Simulation summary

delta-TiH2 (Fm-3m)
functional: PBEsol
remark: without LO-TO splitting
top optical phonon: 1312 cm⁻¹

zinc-blende indium monophosphide
functional: PBEsol
lattice constant a: 5.879 Å
density: 4.766 g/cm³
mean distance to the nearest neighbour: 2.546 Å
mean distance from P to its 4 nearest neighbours: 2.546 Å
experiment: a = 5.873 Å (cubic), density 4810 kg/m³, or 4.81 g/cm³ (zincblende, 298 K)

SrAl4 (I4/mmm)
functional: PBEsol
bulk modulus: 58 GPa

kotulskite (palladium monotelluride), uniaxially strained by -2.4% along [0001]
functional: r²SCAN
resistivity times mean free path, ρλ (in the basal plane): 11.67 10⁻¹⁶ Ω m²
resistivity times mean free path, ρλ (along c): 6.729 10⁻¹⁶ Ω m²
energy relative to the unstrained cell: 4.194 meV/atom
uniaxial stress, positive in tension: -2.624 GPa

KYS2 (R-3m), under biaxial strain of -0.75% in the (0001) plane
functional: r²SCAN
calculated smallest direct gap: 3.349 eV

γ-magnesium silver antimonide, at p = 3 GPa
functional: PET-OMAD-S (machine-learned potential)
bulk modulus: 76 GPa

Be (P63/mmc)
functional: optB88-vdW
density of states within about 0.2 eV of the Fermi level: 0.059 states/eV per atom
Drude plasma energy (mean over directions): 5.593 eV
Drude plasma energy (in the basal plane): 5.993 eV
Drude plasma energy (along c): 4.690 eV
resistivity times mean free path, ρλ (mean over directions): 19.74 10⁻¹⁶ Ω m²
resistivity times mean free path, ρλ (in the basal plane): 17.68 10⁻¹⁶ Ω m²

wurtzite ZnTe (P63mc), -2.4% biaxial strain in the (0001) plane
functional: PBEsol
volume: 27.0 Å³ per atom
experiment: unstrained ZnTe (P63mc): volume 27.59 Å³/atom (diffraction)

zinc-blende cadmium(II) selenide (F-43m)
functional: PBE
volume: 29.4 Å³ per atom
experiment: CdSe (P63mc): volume 28.05 Å³/atom (diffraction)

SrAl2Ge2 (P-3m1)
functional: PBE
density of states within about 0.2 eV of the Fermi level: 0.116 states/eV per atom

BaZn (R-3m)
functional: LDA
density of states within about 0.4 eV of the Fermi level: 0.805 states/eV per atom

antifluorite dipotassium telluride
functional: PBEsol
shear modulus (Hill average): 7.00 GPa
Young's modulus (Hill average): 18.06 GPa
elastic constant C11: 24.12 GPa
elastic constant C12: 9.41 GPa
elastic constant C44: 6.77 GPa

WVN2 (P-6m2)
functional: MACE-MPA-0 (machine-learned potential)
lowest optical phonon at the zone centre (negative if imaginary): 148.0 cm⁻¹

indium metal (In) (Im-3m)
functional: PBE
volume: 27.9 Å³ per atom
experiment: In (I4/mmm): volume 26.02 Å³/atom (diffraction)

antiperovskite K3OI, at p = 2 GPa
functional: PBEsol
hole mass (harmonic mean over directions): 1.142 m_e

Rb2SiF6 (Fm-3m)
functional: r²SCAN
calculated smallest direct gap: 8.321 eV